{"formula": "Zn4PtMn3", "sg": "Cmmm", "case": "spin-polarized, FM", "xc": "PBEsol", "volume [Å³/atom]": 13}
{"formula": "AlInSc2N4", "sg": "P2/m", "xc": "PBEsol", "volume [Å³/atom]": 11}
{"formula": "Ni3Mg4", "sg": "C2/m", "xc": "PBEsol", "volume [Å³/atom]": 16}
{"formula": "MgS", "sg": "P63mc", "case": "-0.75% (11-20) biaxial strain", "xc": "PET-MAD-S 1.6+D3(BJ) (machine-learned potential)", "volume [Å³/atom]": 22, "experimental value": "unstrained MgS (Fm-3m): volume = 17.61 Å³/atom (diffraction)"}